Simulation summary

When orthorhombic Hf<sub>2</sub>MoMnAl<sub>2</sub> (space group Amm2) ((010) biaxial strain, ε = +2%) is calculated with PET-OMat-S (machine-learned potential), the volume is 17.1 Å3/atom.
When trigonal Au<sub>2</sub>PbHfO<sub>4</sub> (space group P-3m1) is calculated with MACE-MPA-0 (machine-learned potential), the volume is 16.1 Å3/atom.
We ran HSE06@PBE on triclinic ReSSe (space group P-1) ((001) biaxial strain, ε = +1%) and found that its computed E<sub>g</sub>^dir is 1.617 eV. Experiment gives unstrained ReSSe (alloy, P-1) an optical gap of 1.39 eV (exciton peak in optical absorption).
When H2MnFeO4 (space group Pmc21) (at 2 GPa) is calculated with r2SCAN, the mean density of states in a window of roughly ±0.4 eV centred on E<sub>F</sub> is 0.231 states/eV per atom, the spin polarization ratio near the Fermi energy is -100 % and the maximum spin magnetic moment on a single atom is 3.983 μ_B.
We ran MACE-MPA-0 (machine-learned potential) on orthorhombic ordered Mg<sub>0.4</sub>Hg<sub>0.6</sub>Te (space group Imm2) and found that its lowest optical phonon frequency at Γ (imaginary shown as negative) is 24.15 cm-1.
When rock-salt LiCl (space group Fm-3m) is calculated with revPBE+D3(BJ) (remark: doubtful), the electron effective mass is 0.48 m0.
When tetragonal ordered ReW<sub>0.5</sub>Mo<sub>0.5</sub>O<sub>6</sub> (space group P4mm) ((001) biaxial strain, ε<sub>∥</sub> = +1.6%, ε<sub>⊥</sub> = 0) is calculated with PBEsol, the mean density of states in a window of roughly ±0.4 eV centred on E<sub>F</sub> is 0.162 states/eV per atom.
We ran LDA on a freestanding sheet of ordered GaTe<sub>0.5</sub>Se<sub>0.25</sub>S<sub>0.25</sub> and found that its ⟨d<sub>NN</sub>⟩ is 2.442 angstrom, its out-of-plane distance between the outermost atoms is 5.120 angstrom, its cell length a is 3.835 angstrom, its b lattice parameter is 6.585 angstrom and its average Ga-site bond length (4 nearest neighbors) is 2.487 angstrom.
When tetragonal Mg<sub>3</sub>Ag<sub>2</sub>P<sub>2</sub>S (space group P4/mmm) is calculated with r2SCAN, the cell length a is 3.883 angstrom, the lattice constant c is 9.514 angstrom, the calculated density is 4.429 g cm⁻³ and the ⟨d<sub>NN</sub>⟩ is 2.636 angstrom.
We ran PBE on Hg5S4Se (space group R3m) and found that its volume is 27.8 Å3/atom.
We ran MACE-MPA-0 (machine-learned potential) on tetragonal Ru<sub>2</sub>PtNi (space group P4mm) ((001) biaxial strain, ε = +1.2%) and found that its strain energy is 4.305 meV atom⁻¹ and its average in-plane normal stress (+ tensile, − compressive) is 4.068 GPa.
When GeSi5 (space group C2/m) (-3% uniaxial strain along [010]) is calculated with GFN1-xTB (tight binding), the strain energy is 7.996 meV atom⁻¹ and the applied uniaxial stress (σ > 0 for tension) is -3.885 GPa.
We ran PBE on Li2VNbS6 (space group R3) and found that its calculated density is 3.098 g cm⁻³, its ⟨d<sub>NN</sub>⟩ is 2.304 angstrom, its cell length a is 6.252 angstrom, its lattice constant c is 16.63 angstrom and its average V-site bond length (6 nearest neighbors) is 2.401 angstrom.
When monoclinic ordered Ga<sub>1.5</sub>Al<sub>0.5</sub>O<sub>3</sub> (space group Cm) (+1.5% strain applied along the [001] axis) is calculated with PBE, the electron effective mass is 0.26 m0.
When a sheet of Bi2Te3 (+3% uniaxial strain along a shortest lattice vector) is calculated with RPBE+D3, the valence band maximum below the vacuum level is 5.32 eV.
We ran PBEsol on CsCl-type RuSi (space group Pm-3m) ((110) biaxial strain, ε = +1.5%) and found that its volume is 12.5 Å3/atom.
When w-BN (space group P63mc) (+3% biaxial strain in the (0001) plane) is calculated with PBE, the cell length a is 2.629 angstrom, the lattice constant c is 4.207 angstrom, the calculated density is 3.273 g cm⁻³, the ⟨d<sub>NN</sub>⟩ is 1.577 angstrom, the shortest bond length from N to its first coordination sphere is 1.577 angstrom and the maximum first-shell N–neighbour separation r<sub>max</sub> is 1.607 angstrom. Experimentally, unstrained BN (w-BN, P63mc) has a = 2.55, c = 4.213 Å (298 K, X-ray structural analysis). Experimentally, unstrained BN (w-BN, wurtzite-like, P63mc) has a density of 3.49 g/cm³.
We ran PET-MAD-S 1.6+D3(BJ) (machine-learned potential) on hexagonal AlBN<sub>2</sub> (space group P-6m2) (under 4.5 GPa) and found that its lowest optical phonon frequency at Γ (imaginary shown as negative) is -309.2 cm-1.
We ran PBE on orthorhombic KO<sub>3</sub>Cl (space group Pnma) (strained +2.25% in shear between [001] and [100]) (remark: doubtful) and found that its electron effective mass is 3.53 m0.
When trigonal Mg<sub>3</sub>Cd<sub>3</sub>SeTe<sub>5</sub> (space group P3m1) is calculated with PBEsol, the K<sub>0</sub> is 40 GPa.
We ran MACE-MPA-0 (machine-learned potential) on rhombohedral YGa<sub>5</sub>Al<sub>2</sub>O<sub>12</sub> (space group R3) and found that its G<sub>VRH</sub> is 81.24 GPa, its polycrystalline Young's modulus (Hill) is 213.2 GPa, its elastic stiffness coefficient c<sub>11</sub> is 328.9 GPa, its elastic stiffness coefficient c<sub>12</sub> is 163.6 GPa, its elastic stiffness coefficient c<sub>13</sub> is 108.1 GPa and its elastic stiffness coefficient c<sub>33</sub> is 299.5 GPa.
When Ge2Si3 (space group C2/m) (-1% biaxial strain in the (001) plane) is calculated with GFN1-xTB (tight binding), the strain energy is 2.056 meV atom⁻¹ and the average in-plane normal stress (+ tensile, − compressive) is -1.447 GPa.
We ran HSE06@PBE on monoclinic HfO<sub>2</sub> and found that its computed E<sub>g</sub>^dir is 6.025 eV. In the lab, HfO2 (P21/c) shows a smallest direct gap of 5.61 eV (monoclinic, powder, 300 K, diffuse reflectance).
We ran PBE on trigonal AgCuSnBi (space group P3m1) and found that its computed band gap is 0.00 eV.